Computed values

We ran PET-OMAD-S (machine-learned potential) on LiCd2InTe4 [I-42m] and found that its mean atomic volume is 33 Å³ per atom. When monoclinic HfTaNbWSi$_2$ [Cm] is calculated with DFT-PBEsol, the mean atomic volume is 16 Å³ per atom. When monoclinic CaZrTi$_2$O$_7$ [C2] is calculated with revTPSS, the mean atomic volume is 14 Å³ per atom. We ran rVV10 on triclinic C$_6$H$_{14}$N$_4$O$_4$S$_2$ [P-1] (under 2 GPa pressure) and found that its mean atomic volume is 9 Å³ per atom. In experiments on C6H14N4O4S2 (P-1) at ambient pressure, the volume is 10.85 Å³/atom (300 K, diffraction). We ran DFT-PBEsol on Mo3Al2C [P4132] and found that its mean atomic volume is 13 Å³ per atom. We ran r2SCAN+D3(BJ)-ATM on C2F3N [P21/c] (at 1.5 GPa) and found that its mean atomic volume is 13 Å³ per atom. We ran EAM (force field) on FeNi5 [P4/mmm] (+3% biaxial strain in the (001) plane) and found that its mean atomic volume is 11 Å³ per atom. When zircon-type ScVO4 [I41/amd] (+3% biaxial strain in the (110) plane) is calculated with DFT-r2SCAN, the mean atomic volume is 12 Å³ per atom. Experimentally, unstrained ScVO4 (I41/amd) has a volume of 11.72 Å³/atom (diffraction). We ran r2SCAN+rVV10 on 1T-platinum diselenide and found that its mean atomic volume is 21 Å³ per atom. Experimentally, it has a volume of 20.18 Å³/atom (diffraction). We ran DFT-r2SCAN on orthorhombic BaPbTi$_2$O$_6$ [Amm2] and found that its mean atomic volume is 13 Å³ per atom. We ran DFT-r2SCAN on monoclinic tantala (Ta$_2$O$_5$) [C2/m] (-2.4% axial strain in the [100] direction) and found that its mean atomic volume is 17 Å³ per atom. As measured, unstrained Ta2O5 (Pmmm) has a volume of 12.73 Å³/atom (diffraction). We ran SevenNet-0 (machine-learned potential) on orthorhombic RuCrSb$_2$ [Pmc2$_1$] and found that its mean atomic volume is 19 Å³ per atom. We ran Stillinger-Weber (force field) on trigonal Hg$_5$ZnSe$_5$Te [P3] ((0001) biaxial strain, ε = +3%) and found that its mean atomic volume is 29 Å³ per atom. When C2H7N3S2 [P-1] is calculated with rVV10, the mean atomic volume is 10 Å³ per atom. When MgAl2Se2S2 [P-4] is calculated with DFT-PBEsol, the mean atomic volume is 23 Å³ per atom. We ran DFT-PBEsol on monoclinic Ta$_2$NbW$_8$ [C2/m] (under 6 GPa pressure) and found that its mean atomic volume is 16 Å³ per atom. We ran WC on tetragonal ZrNbSi$_2$P$_2$ [P4mm] and found that its mean atomic volume is 16 Å³ per atom. We ran SevenNet-0 (machine-learned potential) on monoclinic Li$_2$Al$_2$SeTe$_3$ [C2] and found that its mean atomic volume is 29 Å³ per atom. We ran PET-OMAD-S+D3(BJ) (machine-learned potential) on pyrite-type SiN$_2$ and found that its mean atomic volume is 7 Å³ per atom. We ran HSE06+D3 on C28H12F4N4O2S2 [P-1] and found that its mean atomic volume is 11 Å³ per atom. As measured, C28H12F4N4O2S2 (P-1) has a volume of 11.58 Å³/atom (298 K, diffraction). We ran DFT-r2SCAN on tetragonal Li$_2$MnGeSe$_4$ [I-42m] (ferromagnetic alignment) and found that its mean atomic volume is 24 Å³ per atom. We ran DFT-r2SCAN on orthorhombic K$_2$SiAsP [Ima2] and found that its mean atomic volume is 28 Å³ per atom. We ran PET-MAD-S 1.6 (machine-learned potential) on rhombohedral Zr$_5$Si$_2$C$_3$ [R-3m] and found that its mean atomic volume is 16 Å³ per atom. When cubic barium bismuthate (BaBiO$_3$) [Pm-3m] (under 8 GPa pressure) is calculated with DFT-PBEsol, the mean atomic volume is 16 Å³ per atom. Experimentally, BaBiO3 (C2/m) at ambient pressure has a volume of 16.42 Å³/atom (diffraction). When hexagonal CaRh$_3$Ge$_2$ [P6/mmm] is calculated with DFT (LDA), the mean atomic volume is 16 Å³ per atom. We ran PET-OMat-S (machine-learned potential) on In6GaN7 [R3] (+2.4% uniaxial strain along [1-100]) and found that its mean atomic volume is 16 Å³ per atom. We ran DFT-PBEsol on hexagonal MoFe$_3$ [P6$_3$/mmc] and found that its mean atomic volume is 11 Å³ per atom. When PtAgBr6 [C2/m] is calculated with rev-vdW-DF2, the mean atomic volume is 29 Å³ per atom. When fluorite-type stannic oxide is calculated with MS-B86bl, the mean atomic volume is 11 Å³ per atom. In the lab, SnO2 (P42/mnm) shows a volume of 11.92 Å³/atom (diffraction). We ran DFT-HSE06 on trigonal InSiO$_3$ [P-31m] (-1% axial strain in the [1-100] direction) and found that its mean atomic volume is 13 Å³ per atom. When monoclinic Ca$_2$CoNi$_3$ [C2/m] is calculated with DFT-HSE06 (remark: doubtful: the cell isn't fully relaxed), the mean atomic volume is 17 Å³ per atom. We ran r2SCAN+SOC on hexagonal La$_6$InSn$_2$ [P-62m] and found that its mean atomic volume is 34 Å³ per atom.